Relaxed structures from a DFT study of Mn on Hf's site in HfZrO4 (Cmmm)

They can include metastable forms and reference structures, such as a clean host or a free molecule. Learned potentials proposed many of the starting structures, and made any amorphous part.

A periodic cell (Hf11MnO48Zr12, charge +3), relaxed in r2SCAN with forces of up to 0.27 eV/Å left:
72
Lattice="6.855 -6.8707 0 -6.855 -6.8707 0 0 0 -9.7154" pbc="T T T"
Hf -0.048 -6.867 -9.712
O 4.888 -6.87 -9.714
O -0.03 -12.523 -8.366
O -0.029 -1.219 -8.362
Zr 0.015 -10.267 -8.117
O -3.395 -8.989 -8.095
O 3.426 -8.968 -8.119
O 0.008 -8.197 -8.102
Zr -3.497 -6.87 -8.135
O 0.008 -5.542 -8.1
O -3.395 -4.752 -8.095
O 3.427 -4.773 -8.119
Zr 0.015 -3.469 -8.118
Zr 3.301 -6.87 -8.046
Hf 6.848 -6.872 -6.564
O -1.318 -10.388 -6.505
O 1.347 -10.373 -6.499
Hf -3.412 -10.306 -6.486
O -4.828 -6.87 -6.503
O -2.104 -6.871 -6.477
Hf -0.06 -6.87 -6.472
O 4.783 -6.87 -6.545
Hf -3.412 -3.435 -6.486
O -1.319 -3.353 -6.505
O 1.347 -3.368 -6.498
O 2.067 -6.87 -6.444
O -0.028 -12.461 -4.888
Zr 0.014 -10.305 -4.869
O -3.387 -8.987 -4.863
O 3.422 -8.972 -4.865
O -0.022 -8.207 -4.866
Zr -3.426 -6.87 -4.867
Zr 3.483 -6.87 -4.866
O -0.021 -5.535 -4.866
O -3.387 -4.753 -4.863
O 3.422 -4.769 -4.865
Zr 0.014 -3.438 -4.87
O -0.028 -1.282 -4.89
O -2.106 -6.871 -3.252
Hf -0.064 -6.871 -3.271
O 2.067 -6.87 -3.285
Hf 6.843 -6.873 -3.347
O -1.312 -10.401 -3.221
O 1.348 -10.378 -3.233
Hf -3.41 -10.309 -3.244
O -4.842 -6.871 -3.223
O 4.795 -6.871 -3.18
Hf -3.41 -3.432 -3.245
O 1.348 -3.362 -3.234
O -1.312 -3.338 -3.222
Zr 3.295 -6.871 -1.685
Zr 0.021 -10.226 -1.619
O -3.398 -8.988 -1.638
O 3.425 -8.966 -1.611
O 0.013 -8.188 -1.63
Zr -3.505 -6.87 -1.593
O 0.012 -5.551 -1.632
O -3.398 -4.753 -1.639
O 3.425 -4.776 -1.612
Zr 0.021 -3.511 -1.618
O -0.025 -12.519 -1.272
O -0.025 -1.221 -1.273
Hf -3.408 -10.29 -0.009
O -1.326 -10.299 -0.016
O 1.358 -10.325 -0.009
O -4.81 -6.87 -0.003
O -2.095 -6.87 -0.011
O 2.076 -6.869 -0.008
Mn 6.615 -6.868 -0.032
Hf -3.408 -3.452 -0.009
O -1.326 -3.442 -0.016
O 1.358 -3.418 -0.009

A periodic cell (Hf11MnO48Zr12, charge +3, atomic moments summing to 2.1 μB), relaxed in r2SCAN with forces of up to 0.18 eV/Å left:
72
Lattice="6.855 -6.8707 0 -6.855 -6.8707 0 0 0 -9.7154" pbc="T T T"
O -4.958 -6.871 -9.714
O -1.349 -3.455 -9.714
O 0.003 -1.258 -8.256
O 0.002 -12.481 -8.231
Zr 0.002 -10.329 -8.111
O -3.447 -8.973 -8.104
O 3.451 -8.972 -8.107
O 0 -8.202 -8.1
Zr -3.436 -6.871 -8.07
Zr 3.423 -6.87 -8.064
O 0.001 -5.543 -8.101
O -3.448 -4.769 -8.102
O 3.451 -4.769 -8.105
Zr 0.003 -3.432 -8.111
Hf 0.001 -13.737 -6.508
O -1.343 -10.344 -6.487
O 1.345 -10.344 -6.489
Hf 3.427 -10.303 -6.477
O -4.788 -6.876 -6.473
O -2.092 -6.871 -6.492
Hf -0.003 -6.874 -6.476
O 2.089 -6.872 -6.488
O 4.79 -6.875 -6.478
O -1.343 -3.396 -6.489
O 1.345 -3.395 -6.491
Hf 3.428 -3.437 -6.477
O 0 -12.436 -4.86
Zr 0.002 -10.316 -4.858
O -3.401 -8.983 -4.858
O 3.404 -8.983 -4.856
O -0.001 -8.198 -4.857
Zr -3.428 -6.872 -4.858
Zr 3.431 -6.872 -4.859
O -0.001 -5.546 -4.859
O -3.401 -4.759 -4.86
O 3.404 -4.76 -4.858
Zr 0.002 -3.422 -4.859
O -0.001 -1.309 -4.856
Hf -3.424 -10.305 -3.239
O -1.341 -10.348 -3.226
O 1.347 -10.346 -3.228
O -4.79 -6.871 -3.24
O -2.091 -6.87 -3.227
Hf -0.002 -6.869 -3.24
O 2.09 -6.871 -3.226
O 4.787 -6.87 -3.242
Hf -3.424 -3.439 -3.239
O -1.341 -3.398 -3.226
O 1.347 -3.4 -3.229
Hf 0 -0.001 -3.21
Zr 3.426 -6.871 -1.651
Zr 0.002 -10.323 -1.604
O -3.447 -8.974 -1.612
O 3.452 -8.972 -1.612
O 0.001 -8.202 -1.617
Zr -3.432 -6.871 -1.647
O 0.001 -5.542 -1.615
O -3.446 -4.769 -1.611
O 3.451 -4.77 -1.611
Zr 0.002 -3.426 -1.605
O 0.001 -12.485 -1.474
O 0 -1.26 -1.47
Hf -3.426 -10.305 0
O -1.349 -10.291 0.001
O 1.353 -10.29 -0.001
O -2.123 -6.873 -0.001
Hf -0.002 -6.88 0
O 2.123 -6.873 0
O 4.969 -6.871 -0.002
O 1.353 -3.455 -0.001
Hf -3.425 -3.436 0
Mn 0 -0.011 -0.002

A periodic cell (Hf11MnO48Zr12, charge +1, atomic moments summing to 2.1 μB), relaxed in r2SCAN with forces of up to 0.16 eV/Å left:
72
Lattice="6.855 -6.8707 0 -6.855 -6.8707 0 0 0 -9.7154" pbc="T T T"
O -4.887 -6.872 -9.714
O 0.001 -12.48 -8.233
O 0.001 -1.264 -8.232
Zr 0.001 -10.327 -8.112
O -3.43 -8.985 -8.096
O 3.431 -8.984 -8.096
O 0.001 -8.206 -8.102
Zr -3.477 -6.872 -8.106
Zr 3.479 -6.872 -8.107
O 0.001 -5.539 -8.102
O -3.43 -4.759 -8.096
O 3.431 -4.759 -8.096
Zr 0.001 -3.417 -8.112
O 1.342 -10.35 -6.488
O -1.341 -10.35 -6.487
O -4.789 -6.873 -6.47
O -2.091 -6.873 -6.498
Hf 0 -6.875 -6.484
O 2.093 -6.873 -6.498
O 4.79 -6.873 -6.471
Hf -3.427 -3.436 -6.479
O -1.341 -3.393 -6.487
O 1.342 -3.393 -6.489
Hf 3.428 -3.436 -6.478
Hf 0.001 -0.001 -6.507
O 0.001 -12.435 -4.859
Zr 0.001 -10.322 -4.858
O -3.401 -8.983 -4.857
O 3.403 -8.984 -4.858
O 0.001 -8.2 -4.857
Zr -3.402 -6.872 -4.859
Zr 3.404 -6.872 -4.858
O 0.001 -5.545 -4.859
O -3.401 -4.761 -4.859
O 3.403 -4.761 -4.859
Zr 0.001 -3.425 -4.859
O 0.001 -1.309 -4.856
O -1.34 -10.352 -3.227
O 1.342 -10.352 -3.228
O -4.788 -6.87 -3.245
O -2.091 -6.871 -3.218
Hf 0.001 -6.871 -3.232
O 2.093 -6.872 -3.218
O 4.79 -6.87 -3.246
Hf -3.426 -3.438 -3.237
O -1.34 -3.395 -3.229
O 1.342 -3.395 -3.23
Hf 3.428 -3.437 -3.238
Hf 0.001 -0.005 -3.208
Zr 0.001 -10.324 -1.603
O -3.43 -8.985 -1.621
O 3.432 -8.985 -1.621
O 0.001 -8.206 -1.614
Zr -3.478 -6.872 -1.609
Zr 3.478 -6.872 -1.61
O 0.001 -5.539 -1.614
O -3.429 -4.759 -1.62
O 3.431 -4.759 -1.62
Zr 0.001 -3.413 -1.604
O 0 -12.481 -1.478
O 0 -1.266 -1.49
O -1.35 -10.294 0
O 1.351 -10.294 -0.001
O -2.115 -6.872 -0.001
Hf 0.001 -6.87 -0.001
O 2.116 -6.872 0
O 4.889 -6.872 -0.001
Hf -3.426 -3.436 0
O -1.349 -3.45 0
O 1.351 -3.45 -0.001
Hf 3.428 -3.437 0
Mn 0 0.001 0.001

A periodic cell (Hf11MnO48Zr12, charge +1, atomic moments summing to 3.8 μB), relaxed in r2SCAN:
72
Lattice="6.855 -6.8707 0 -6.855 -6.8707 0 0 0 -9.7154" pbc="T T T"
O -4.898 -6.872 -9.714
O 0 -12.476 -8.225
O 0.001 -1.269 -8.223
Zr 0.001 -10.33 -8.112
O -3.436 -8.983 -8.098
O 3.437 -8.982 -8.098
O 0.001 -8.203 -8.101
Zr -3.472 -6.872 -8.101
Zr 3.475 -6.872 -8.102
O 0.001 -5.54 -8.101
O -3.435 -4.761 -8.098
O 3.436 -4.762 -8.097
Zr 0.001 -3.412 -8.111
O -1.342 -10.345 -6.487
O 1.343 -10.345 -6.488
O -4.787 -6.872 -6.47
O -2.092 -6.872 -6.497
Hf 0 -6.873 -6.485
O 2.093 -6.872 -6.497
O 4.788 -6.872 -6.471
Hf -3.427 -3.436 -6.478
O -1.342 -3.398 -6.486
O 1.343 -3.399 -6.487
Hf 3.428 -3.437 -6.478
Hf 0.001 -0.002 -6.511
O 0.001 -12.433 -4.859
Zr 0.001 -10.323 -4.858
O -3.405 -8.984 -4.858
O 3.407 -8.985 -4.858
O 0.001 -8.199 -4.858
Zr -3.406 -6.872 -4.857
Zr 3.407 -6.872 -4.858
O 0.001 -5.545 -4.858
O -3.405 -4.76 -4.859
O 3.407 -4.76 -4.858
Zr 0.001 -3.423 -4.858
O 0.001 -1.311 -4.857
O -1.341 -10.346 -3.229
O 1.344 -10.346 -3.229
O -4.787 -6.871 -3.245
O -2.092 -6.872 -3.22
Hf 0.001 -6.872 -3.231
O 2.093 -6.872 -3.219
O 4.788 -6.871 -3.246
Hf -3.426 -3.437 -3.238
O -1.341 -3.4 -3.229
O 1.344 -3.4 -3.23
Hf 3.429 -3.437 -3.238
Hf 0 -0.002 -3.204
Zr 0.001 -10.33 -1.605
O -3.435 -8.982 -1.619
O 3.438 -8.983 -1.619
O 0.001 -8.204 -1.615
Zr -3.473 -6.872 -1.615
Zr 3.474 -6.872 -1.616
O 0.001 -5.541 -1.615
O -3.435 -4.762 -1.618
O 3.437 -4.761 -1.618
Zr 0 -3.411 -1.605
O 0.001 -12.476 -1.49
O 0.001 -1.269 -1.495
O -1.349 -10.293 0.001
O 1.351 -10.293 -0.001
Mn -6.854 -6.87 0
O -2.117 -6.872 -0.001
Hf 0.001 -6.87 -0.001
O 2.118 -6.872 0
O 4.9 -6.872 -0.002
O -1.349 -3.45 0.001
O 1.351 -3.45 -0.001
Hf -3.427 -3.437 -0.001
Hf 3.428 -3.437 -0.001

A periodic cell (Hf11MnO48Zr12, charge -1, atomic moments summing to 3.9 μB), relaxed in r2SCAN with forces of up to 0.15 eV/Å left:
72
Lattice="6.855 -6.8707 0 -6.855 -6.8707 0 0 0 -9.7154" pbc="T T T"
O 0 -12.446 -8.166
O 0 -1.287 -8.184
Zr 0.001 -10.347 -8.105
O -3.418 -8.991 -8.093
O 3.42 -8.99 -8.093
O 0.001 -8.205 -8.096
Zr -3.459 -6.872 -8.124
Zr 3.461 -6.872 -8.122
O 0.001 -5.536 -8.096
O -3.418 -4.753 -8.092
O 3.42 -4.753 -8.092
Zr 0.001 -3.396 -8.108
O -1.345 -10.332 -6.48
O 1.347 -10.331 -6.48
Hf -6.854 -6.87 -6.531
O -4.776 -6.874 -6.476
O -2.079 -6.872 -6.472
Hf 0.001 -6.872 -6.485
O 2.08 -6.872 -6.471
O 4.778 -6.874 -6.475
Hf -3.427 -3.435 -6.479
O -1.344 -3.406 -6.483
O 1.346 -3.407 -6.483
Hf 3.429 -3.436 -6.479
O 0.001 -12.429 -4.859
Zr 0.001 -10.328 -4.857
O -3.419 -8.987 -4.857
O 3.421 -8.987 -4.857
O 0 -8.204 -4.858
Zr -3.412 -6.872 -4.858
Zr 3.413 -6.872 -4.858
O 0.001 -5.54 -4.859
O -3.419 -4.757 -4.859
O 3.421 -4.757 -4.859
Zr 0.001 -3.417 -4.859
O 0.001 -1.315 -4.857
O -1.344 -10.337 -3.233
O 1.345 -10.338 -3.233
O -4.776 -6.87 -3.24
O -2.079 -6.872 -3.244
Hf 0.001 -6.872 -3.232
O 2.079 -6.872 -3.245
O 4.778 -6.87 -3.24
Hf -3.426 -3.438 -3.237
O -1.345 -3.413 -3.236
O 1.346 -3.412 -3.237
Hf 3.428 -3.438 -3.237
Hf 0.001 -0.003 -3.184
Zr 0.001 -10.349 -1.608
O -3.419 -8.991 -1.624
O 3.42 -8.991 -1.624
O 0.001 -8.208 -1.62
Zr -3.46 -6.872 -1.592
Zr 3.461 -6.872 -1.594
O 0.001 -5.539 -1.621
O -3.418 -4.753 -1.623
O 3.42 -4.754 -1.623
Zr 0.001 -3.397 -1.612
O 0.001 -12.456 -1.533
O 0.001 -1.298 -1.55
O -1.349 -10.299 0
O 1.351 -10.299 0.001
O -4.722 -6.872 0
O -2.067 -6.872 0
Hf 0.001 -6.872 0
O 2.07 -6.872 0
O 4.723 -6.872 -0.001
Hf -3.426 -3.437 0
O -1.349 -3.445 -0.001
O 1.351 -3.445 -0.001
Hf 3.428 -3.437 -0.001
Mn 0.001 -0.001 0

A periodic cell (Hf11MnO48Zr12, charge -3), relaxed in r2SCAN with forces of up to 0.14 eV/Å left:
72
Lattice="6.855 -6.8707 0 -6.855 -6.8707 0 0 0 -9.7154" pbc="T T T"
Hf -3.427 -10.303 -9.703
O -1.359 -10.267 -9.712
O 1.36 -10.269 -9.702
Hf 3.428 -10.302 -9.702
Hf -0.004 -6.866 -9.699
O 2.101 -6.865 -9.709
O 4.787 -6.866 -9.693
O -1.358 -3.465 -9.712
O 1.36 -3.464 -9.702
O -4.799 -6.866 -9.607
Zr -0.004 -10.374 -8.106
O -3.425 -8.995 -8.079
O 3.443 -8.986 -8.082
O -0.003 -8.185 -8.086
Zr -3.451 -6.866 -8.117
Zr 3.51 -6.866 -8.128
O -0.003 -5.546 -8.086
O -3.425 -4.738 -8.078
O 3.443 -4.746 -8.081
Zr -0.004 -3.356 -8.105
O -0.004 -12.371 -8.041
O -0.005 -1.36 -8.044
Hf -3.428 -10.301 -6.468
O -1.355 -10.284 -6.464
O 1.356 -10.281 -6.466
Hf 3.427 -10.301 -6.467
Hf -6.837 -6.866 -6.548
Hf 0.011 -6.865 -6.479
O 2.093 -6.865 -6.465
O 4.774 -6.867 -6.452
O -1.355 -3.446 -6.464
O 1.356 -3.449 -6.466
O -4.761 -6.868 -6.446
O -2.068 -6.866 -6.445
O -0.004 -12.396 -4.854
Zr -0.001 -10.34 -4.856
Zr -0.001 -3.392 -4.856
O -0.004 -1.335 -4.854
O -3.436 -8.982 -4.847
O 3.443 -8.981 -4.845
O -0.001 -8.189 -4.847
Zr -3.38 -6.866 -4.842
Zr 3.395 -6.866 -4.848
O -0.001 -5.542 -4.848
O 3.443 -4.75 -4.846
O -3.436 -4.75 -4.847
O -4.785 -6.866 -3.271
Hf -3.426 -10.3 -3.229
O -1.358 -10.264 -3.241
O 1.358 -10.268 -3.249
Hf 3.428 -10.303 -3.229
O -2.1 -6.866 -3.193
Hf -0.013 -6.866 -3.221
O 2.086 -6.866 -3.222
O 4.772 -6.865 -3.248
O -1.358 -3.469 -3.241
O 1.359 -3.465 -3.25
Hf 6.85 -6.866 -3.129
O 0.004 -12.318 -1.684
O 0.005 -1.414 -1.685
Zr 0.006 -10.322 -1.613
O -3.476 -8.983 -1.609
O 3.453 -8.988 -1.614
O 0.009 -8.176 -1.609
Zr -3.588 -6.866 -1.561
Zr 3.511 -6.866 -1.58
O 0.009 -5.555 -1.609
O -3.477 -4.749 -1.61
O 3.453 -4.744 -1.615
Zr 0.006 -3.41 -1.614
Mn -6.82 -6.866 -0.165
O -2.096 -6.865 -0.013

A periodic cell (Hf11MnO48Zr12, charge -3, atomic moments summing to 4 μB), relaxed in r2SCAN with forces of up to 0.12 eV/Å left:
72
Lattice="6.855 -6.8707 0 -6.855 -6.8707 0 0 0 -9.7154" pbc="T T T"
O 2.076 -6.876 -9.714
O 1.347 -3.445 -9.7
Zr -0.001 -10.352 -8.096
O -3.431 -8.994 -8.095
O 3.449 -8.996 -8.094
O -0.002 -8.194 -8.096
Zr -3.471 -6.873 -8.117
Zr 3.478 -6.87 -8.119
O -0.002 -5.552 -8.095
O -3.441 -4.75 -8.093
O 3.439 -4.749 -8.094
Zr -0.018 -3.391 -8.093
O 0.008 -12.358 -7.985
O -0.018 -1.38 -7.99
O -1.356 -10.269 -6.471
O 1.352 -10.262 -6.45
Hf 3.424 -10.306 -6.476
O -4.767 -6.879 -6.465
O -2.075 -6.868 -6.481
Hf 0.001 -6.872 -6.489
O 2.076 -6.88 -6.48
O 4.769 -6.866 -6.458
O 1.356 -3.469 -6.485
Hf 3.426 -3.436 -6.477
Hf 0.001 -0.002 -6.51
O -1.356 -3.48 -6.449
O -0.004 -12.404 -4.858
Zr -0.016 -10.317 -4.858
O -3.433 -8.99 -4.857
O 3.443 -8.988 -4.857
O -0.014 -8.191 -4.856
Zr -3.405 -6.869 -4.857
Zr 3.406 -6.875 -4.859
O 0.016 -5.554 -4.859
O -3.443 -4.756 -4.859
O 3.434 -4.753 -4.859
Zr 0.019 -3.427 -4.859
O 0.006 -1.339 -4.859
O 1.357 -10.264 -3.266
O -4.767 -6.878 -3.258
O 4.769 -6.865 -3.252
O -1.35 -3.482 -3.266
O -1.354 -10.275 -3.232
O -2.075 -6.864 -3.236
Hf 0 -6.872 -3.227
O 2.077 -6.876 -3.235
O 1.358 -3.475 -3.245
Hf -3.422 -3.438 -3.24
Hf 3.43 -3.437 -3.239
Hf 0.001 -0.001 -3.206
O 0.019 -12.363 -1.726
O -0.006 -1.387 -1.732
Zr 0.018 -10.354 -1.623
O -3.436 -8.996 -1.622
O 3.442 -8.995 -1.623
O 0.003 -8.192 -1.621
Zr -3.476 -6.873 -1.596
Zr 3.473 -6.871 -1.6
O 0.004 -5.551 -1.62
O -3.448 -4.748 -1.622
O 3.434 -4.75 -1.621
Zr 0.003 -3.393 -1.62
O -1.345 -10.3 -0.015
O 1.353 -10.285 0.001
O -4.735 -6.879 0
O -2.074 -6.867 -0.002
Hf 0.001 -6.872 0
O 4.737 -6.865 -0.001
O -1.352 -3.459 -0.003
Hf -3.427 -3.437 0
Hf 3.428 -3.436 0
Mn 0.001 -0.002 0

A periodic cell (Hf11MnO48Zr12, charge -2, atomic moments summing to 4.8 μB), relaxed in r2SCAN with forces of up to 0.13 eV/Å left:
72
Lattice="6.855 -6.8707 0 -6.855 -6.8707 0 0 0 -9.7154" pbc="T T T"
Zr 0 -10.354 -8.095
O -3.434 -8.991 -8.094
O 3.436 -8.991 -8.094
O 0.001 -8.193 -8.096
Zr -3.475 -6.872 -8.118
Zr 3.476 -6.872 -8.118
O 0.001 -5.551 -8.096
O -3.434 -4.753 -8.094
O 3.436 -4.753 -8.094
Zr 0.001 -3.39 -8.095
O 0.001 -12.362 -7.989
O 0.001 -1.383 -7.989
O -1.356 -10.271 -6.466
O 1.358 -10.271 -6.466
O -4.762 -6.872 -6.462
O -2.079 -6.872 -6.479
Hf 0.001 -6.872 -6.49
O 2.081 -6.872 -6.479
O 4.763 -6.872 -6.462
O -1.356 -3.473 -6.466
O 1.357 -3.473 -6.466
Hf -3.427 -3.437 -6.475
Hf 3.428 -3.436 -6.475
Hf 0.001 -0.001 -6.51
O 0.001 -12.404 -4.858
Zr 0.001 -10.318 -4.859
O -3.441 -8.985 -4.858
O 3.443 -8.985 -4.858
O 0.001 -8.192 -4.858
Zr -3.402 -6.872 -4.859
Zr 3.404 -6.872 -4.858
O 0.001 -5.552 -4.858
O -3.442 -4.759 -4.858
O 3.443 -4.759 -4.858
Zr 0.001 -3.426 -4.858
O 0.001 -1.34 -4.858
O -4.762 -6.872 -3.254
O 4.763 -6.872 -3.254
O -1.356 -10.271 -3.25
O 1.357 -10.271 -3.25
O -2.08 -6.872 -3.236
Hf 0.001 -6.872 -3.226
O 2.081 -6.872 -3.237
O -1.356 -3.473 -3.25
O 1.357 -3.473 -3.25
Hf -3.426 -3.436 -3.241
Hf 3.428 -3.437 -3.241
Hf 0.001 -0.001 -3.206
O 0.001 -12.362 -1.726
O 0.001 -1.383 -1.727
Zr 0.001 -10.354 -1.621
O -3.434 -8.991 -1.622
O 3.436 -8.991 -1.622
O 0.001 -8.193 -1.62
Zr -3.475 -6.872 -1.598
Zr 3.476 -6.872 -1.598
O 0.001 -5.551 -1.62
O -3.435 -4.753 -1.622
O 3.436 -4.753 -1.622
Zr 0.001 -3.39 -1.621
O -1.351 -10.298 0
O 1.353 -10.298 0
O -4.73 -6.872 0
O -2.079 -6.872 0
Hf 0.001 -6.872 0
O 2.081 -6.872 0
O 4.732 -6.872 -0.001
Hf -3.427 -3.436 0
O -1.351 -3.446 0
O 1.353 -3.446 0
Hf 3.428 -3.436 0
Mn 0.001 -0.002 0

A periodic cell (Hf11MnO48Zr12, atomic moments summing to 2.9 μB), relaxed in r2SCAN:
72
Lattice="6.855 -6.8707 0 -6.855 -6.8707 0 0 0 -9.7154" pbc="T T T"
O 0.001 -12.476 -8.218
O 0.001 -1.268 -8.217
Zr 0.001 -10.339 -8.112
O -3.434 -8.985 -8.095
O 3.436 -8.985 -8.095
O 0.001 -8.204 -8.101
Zr -3.484 -6.872 -8.107
Zr 3.485 -6.872 -8.107
O 0.001 -5.539 -8.101
O -3.434 -4.759 -8.095
O 3.436 -4.759 -8.095
Zr 0.001 -3.403 -8.112
O -1.341 -10.344 -6.485
O 1.343 -10.343 -6.485
O -4.785 -6.873 -6.465
O -2.092 -6.872 -6.496
Hf 0.001 -6.873 -6.489
O 2.094 -6.872 -6.497
O 4.786 -6.872 -6.465
Hf -3.427 -3.436 -6.481
O -1.341 -3.399 -6.484
O 1.343 -3.4 -6.484
Hf 3.428 -3.437 -6.48
Hf 0.001 -0.003 -6.515
O 0.001 -12.432 -4.86
Zr 0.001 -10.324 -4.858
O -3.405 -8.985 -4.858
O 3.407 -8.985 -4.858
O 0.001 -8.198 -4.858
Zr -3.401 -6.872 -4.858
Zr 3.403 -6.872 -4.858
O 0.001 -5.546 -4.858
O -3.405 -4.759 -4.859
O 3.407 -4.759 -4.858
Zr 0.001 -3.422 -4.858
O 0.001 -1.312 -4.856
O -4.785 -6.871 -3.251
O 4.787 -6.871 -3.25
O -1.341 -10.345 -3.232
O 1.343 -10.346 -3.232
O -2.092 -6.872 -3.219
Hf 0.001 -6.872 -3.228
O 2.093 -6.872 -3.22
Hf -3.427 -3.437 -3.236
O -1.341 -3.402 -3.232
O 1.343 -3.401 -3.232
Hf 3.428 -3.437 -3.236
Hf 0.001 -0.001 -3.2
Zr 0.001 -10.34 -1.604
O -3.435 -8.985 -1.621
O 3.436 -8.985 -1.622
O 0.001 -8.206 -1.615
Zr -3.484 -6.872 -1.609
Zr 3.485 -6.872 -1.61
O 0.001 -5.54 -1.615
O -3.434 -4.759 -1.621
O 3.436 -4.759 -1.621
Zr 0 -3.403 -1.604
O 0.001 -12.476 -1.496
O 0.001 -1.27 -1.501
O -1.349 -10.293 0
O 1.35 -10.293 0
Mn -6.854 -6.87 0
O -4.884 -6.872 0
O -2.118 -6.872 0
Hf 0.001 -6.871 -0.001
O 2.12 -6.872 0
O 4.886 -6.872 -0.001
O -1.348 -3.451 -0.001
O 1.35 -3.451 0
Hf -3.427 -3.437 -0.001
Hf 3.428 -3.437 -0.001

A periodic cell (Hf11MnO48Zr12, charge +2, atomic moments summing to 1.2 μB), relaxed in r2SCAN with forces of up to 0.29 eV/Å left:
72
Lattice="6.855 -6.8707 0 -6.855 -6.8707 0 0 0 -9.7154" pbc="T T T"
Hf -0.008 -6.817 -9.709
Mn -0.003 -0.053 -9.684
O -0.003 -1.273 -8.253
O -0.01 -12.488 -8.229
Zr -0.007 -10.342 -8.133
O -3.438 -8.985 -8.116
O 3.422 -8.984 -8.115
O -0.011 -8.21 -8.136
Zr -3.489 -6.875 -8.11
Zr 3.475 -6.873 -8.108
O -0.006 -5.541 -8.087
O -3.45 -4.764 -8.105
O 3.434 -4.763 -8.104
Zr -0.005 -3.429 -8.12
Hf -0.007 -13.723 -6.547
O -1.341 -10.353 -6.499
O 1.331 -10.35 -6.502
Hf 3.422 -10.301 -6.492
O -4.797 -6.882 -6.478
O -2.103 -6.884 -6.509
Hf -0.007 -6.923 -6.499
O 2.085 -6.883 -6.502
O 4.785 -6.882 -6.481
O -1.35 -3.4 -6.501
O 1.34 -3.402 -6.501
Hf 3.423 -3.431 -6.491
O -0.003 -12.459 -4.871
Zr -0.004 -10.346 -4.865
O -3.409 -8.985 -4.863
O 3.399 -8.983 -4.863
O -0.009 -8.212 -4.853
Zr -3.417 -6.869 -4.869
Zr 3.405 -6.871 -4.871
O -0.011 -5.559 -4.892
O -3.414 -4.759 -4.873
O 3.403 -4.761 -4.873
Zr -0.007 -3.46 -4.883
O -0.005 -1.338 -4.902
Hf -0.005 -6.832 -3.26
O 1.335 -3.393 -3.25
Hf -0.006 -0.124 -3.307
O -1.341 -10.36 -3.224
O 1.331 -10.358 -3.225
O -4.811 -6.852 -3.24
O -2.098 -6.867 -3.231
O 2.085 -6.866 -3.233
O 4.802 -6.851 -3.239
Hf -3.43 -3.442 -3.246
O -1.345 -3.393 -3.249
Hf 3.421 -3.444 -3.247
Zr -0.005 -10.162 -1.625
O -3.435 -8.986 -1.63
O 3.424 -8.986 -1.63
O -0.007 -8.152 -1.623
Zr -3.471 -6.877 -1.623
Zr 3.46 -6.878 -1.621
O -0.007 -5.524 -1.633
O -3.437 -4.767 -1.631
O 3.424 -4.768 -1.631
Zr -0.006 -3.4 -1.616
O -0.01 -1.264 -1.508
O -0.003 -12.495 -1.423
O -1.349 -10.313 -0.034
O 1.339 -10.308 -0.033
O -4.917 -6.868 -0.022
O -2.123 -6.861 -0.008
O 2.103 -6.861 -0.006
O 4.888 -6.874 -0.017
O -1.354 -3.464 -0.009
O 1.344 -3.465 -0.011
Hf -3.429 -3.445 -0.012
Hf 3.419 -3.445 -0.013

A periodic cell (Hf11MnO48Zr12, charge +2, atomic moments summing to 2.9 μB), relaxed in r2SCAN with forces of up to 0.20 eV/Å left:
72
Lattice="6.855 -6.8707 0 -6.855 -6.8707 0 0 0 -9.7154" pbc="T T T"
O -0.005 -12.473 -8.23
O -0.004 -1.268 -8.231
Zr -0.007 -10.327 -8.118
O -3.441 -8.981 -8.106
O 3.426 -8.98 -8.107
O -0.006 -8.203 -8.109
Zr -3.474 -6.87 -8.111
Zr 3.46 -6.87 -8.111
O -0.006 -5.538 -8.109
O -3.442 -4.759 -8.106
O 3.426 -4.761 -8.107
Zr -0.007 -3.414 -8.119
O -1.351 -10.345 -6.494
O 1.336 -10.346 -6.496
Hf 3.419 -10.306 -6.484
O -4.794 -6.871 -6.482
O -2.098 -6.871 -6.507
Hf -0.007 -6.87 -6.491
O 2.088 -6.87 -6.503
O 4.777 -6.87 -6.481
Hf 6.848 -6.871 -6.517
O -1.352 -3.395 -6.495
O 1.336 -3.394 -6.497
Hf 3.42 -3.434 -6.485
O -0.006 -12.431 -4.868
Zr -0.008 -10.318 -4.866
O -3.41 -8.981 -4.866
O 3.394 -8.981 -4.866
O -0.007 -8.197 -4.867
Zr -3.418 -6.87 -4.869
Zr 3.404 -6.87 -4.86
O -0.007 -5.544 -4.867
O -3.41 -4.759 -4.866
O 3.394 -4.759 -4.866
Zr -0.008 -3.423 -4.867
O -0.006 -1.31 -4.867
O 4.783 -6.869 -3.252
O -1.351 -10.345 -3.238
O 1.337 -10.346 -3.239
Hf 3.421 -10.306 -3.248
O -4.79 -6.87 -3.25
O -2.102 -6.87 -3.228
Hf -0.009 -6.871 -3.242
O 2.082 -6.87 -3.224
Hf 6.85 -6.87 -3.213
O -1.35 -3.397 -3.238
O 1.336 -3.395 -3.239
Hf 3.421 -3.435 -3.247
Zr -0.008 -10.328 -1.616
O -3.441 -8.98 -1.627
O 3.429 -8.98 -1.626
O -0.008 -8.203 -1.624
Zr -3.474 -6.87 -1.617
Zr 3.461 -6.87 -1.628
O -0.008 -5.538 -1.624
O -3.44 -4.761 -1.627
O 3.428 -4.761 -1.625
Zr -0.008 -3.413 -1.615
O -0.003 -12.473 -1.502
O -0.003 -1.268 -1.504
O -1.357 -10.288 -0.008
O 1.343 -10.287 -0.011
Hf 3.42 -10.307 -0.009
O -4.902 -6.87 -0.005
O -2.116 -6.87 -0.008
Hf -0.006 -6.87 -0.009
O 2.108 -6.87 -0.011
O 4.899 -6.87 -0.012
O -1.358 -3.453 -0.008
O 1.343 -3.453 -0.011
Hf 3.42 -3.433 -0.009
Mn 0.001 0 -0.006
